Calculated properties

Task: estimate the PBE result for KPb<sub>2</sub>PCl<sub>2</sub> (#187) (at a pressure of 2 GPa).
Answer: volume per atom 29 A^3/atom

Task: estimate the EAM (force field) result for CoCu (#129).
Answer: elastic stiffness constant C<sub>44</sub> 85.72 GPa, Poisson's ratio (Hill) 0.316, polycrystalline longitudinal sound velocity 4.897 km/s, shear sound speed (polycrystalline) 2.541 km/s and Debye temperature Θ<sub>D</sub> from the average sound velocity 374.9 K

Q: What does SevenNet-0 (machine-learned potential) give for Pb4S3Se (I4/mmm)?
A: The largest normal-mode wavenumber at the simulation cell's Brillouin-zone center is 196.0 cm^-1 and the ΔE relative to the P4/mmm configuration is 0.593 meV atom⁻¹.

Q: What does PBEsol give for beta-ZrSi (#63)?
A: The DOS near E<sub>F</sub> (about ±0.2 eV) is 0.283 states/eV per atom.

Task: estimate the PBEsol result for KS<sub>3</sub>Cl (#160).
Answer: density ρ 2.029 g/cm3, average nearest-neighbour interatomic distance 2.444 angstrom, length of lattice vector a 7.165 angstrom, c 9.429 angstrom and average distance from the S site to the atoms in its nearest-neighbour shell 2.111 angstrom

Q: What does PBE+D3(BJ) give for WTiS3Se (P3m1)?
A: The density ρ is 6.098 g/cm3, the average nearest-neighbour interatomic distance is 2.430 angstrom, the length of lattice vector a is 3.245 angstrom, the c is 12.14 angstrom and the Ti-site bond length averaged over the 6 nearest neighbours is 2.462 angstrom.

Q: What does PBE give for In4PAs3 (R3m)?
A: The K<sub>0</sub> is 51 GPa.

Q: What does PBEsol give for LaCrAsS (P4/nmm)?
A: The net magnetization is 0.0 μB per atom.

Q: What does PET-OMat-S (machine-learned potential) give for LuPd2 (I4/mmm)?
A: The formation energy per atom is -0.8 eV atom⁻¹.

Task: estimate the PBE result for AuCu (#221).
Answer: volume per atom 15 A^3/atom
In experiments on AuCu (P4/mmm), the volume is 14.39 Å³/atom (diffraction).

Task: estimate the EDIP (force field) result for 4H-SiC (+1.2% isotropic strain within the (0001) plane).
Answer: lowest zone-center optical phonon frequency (negative if imaginary) 203.8 cm^-1

Task: estimate the PBEsol result for 2H-CuInO<sub>2</sub> (+3% [0001] uniaxial strain).
Answer: lowest zone-center optical phonon frequency (negative if imaginary) 42.76 cm^-1

Q: What does PBEsol give for C15 ZrCr<sub>2</sub>?
A: The DOS near E<sub>F</sub> (about ±0.2 eV) is 0.657 states/eV per atom.

Task: estimate the PBE result for a 2D sheet of Hf<sub>2</sub>ZrS<sub>3</sub>Se<sub>3</sub> (+0.5% uniaxial strain along the shortest lattice vector).
Answer: valence band maximum below the vacuum level 5.7 eV

Task: estimate the PBE result for AlGa<sub>2</sub>N<sub>3</sub> (#164) (same cell size and shape as AlSc<sub>2</sub>N<sub>3</sub>).
Answer: average nearest-neighbour interatomic distance 2.177 angstrom and Ga-site bond length averaged over the 6 nearest neighbours 2.212 angstrom

Q: What does PBEsol give for a sheet of SnSSe?
A: The formation energy per atom is -0.4 eV atom⁻¹.

Q: What does LDA give for HfZr2WCl12 (R-3m)?
A: The formation energy per atom is -1.5 eV atom⁻¹.

Q: What does PBEsol give for Mo<sub>2</sub>Ta<sub>2</sub>CN<sub>3</sub> (#156)?
A: The computed energy band gap is 0.0 eV.

Task: estimate the PBE result for wurtzite InSb (P63mc) (+1% biaxial strain in the (11-20) plane) (remark: without LO-TO splitting).
Answer: highest Γ-point phonon frequency 164 cm^-1
As measured, unstrained InSb (zinc blende, F-43m) has a highest zone-centre phonon of 180 cm⁻¹ (Raman spectroscopy).

Task: estimate the PBE result for a sheet of VSSe.
Answer: net magnetization 0.2 μB per atom

Q: What does vdW-DF-cx give for Sn<sub>3</sub>Si<sub>3</sub>C<sub>4</sub>Ge<sub>2</sub> (#156) (+0.5% [1-100] uniaxial strain)?
A: The computed energy band gap is 0.0 eV.

Task: estimate the MACE-MPA-0 (machine-learned potential) result for wurtzite GaAs (#186) (same cell size and shape as AlAs).
Answer: elastic stiffness constant C<sub>44</sub> 26.46 GPa, Poisson's ratio (Hill) 0.298, polycrystalline longitudinal sound velocity 4.704 km/s, shear sound speed (polycrystalline) 2.525 km/s and Debye temperature Θ<sub>D</sub> from the average sound velocity 293.0 K
When unstrained GaAs (F-43m) is measured, the Poisson's ratio is 0.25, the longitudinal speed of sound is 5.12 km/s and the transverse speed of sound is 3.35 km/s (300 K). When unstrained GaAs (cubic, F-43m) is measured, the Debye temperature is 344 K.

Task: estimate the SevenNet-l3i5 (machine-learned potential) result for CdGa<sub>2</sub>GeN<sub>4</sub> (#82).
Answer: G<sub>VRH</sub> 77.11 GPa, Hill-averaged Young's modulus 200.0 GPa, elastic stiffness constant C<sub>11</sub> 225.6 GPa, elastic stiffness constant C<sub>12</sub> 133.0 GPa, elastic stiffness constant C<sub>13</sub> 134.0 GPa and elastic stiffness constant C<sub>33</sub> 224.3 GPa

Task: estimate the r2SCAN result for a 2D sheet of InGaS<sub>2</sub>.
Answer: lowest zone-center optical phonon frequency (negative if imaginary) 57.17 cm^-1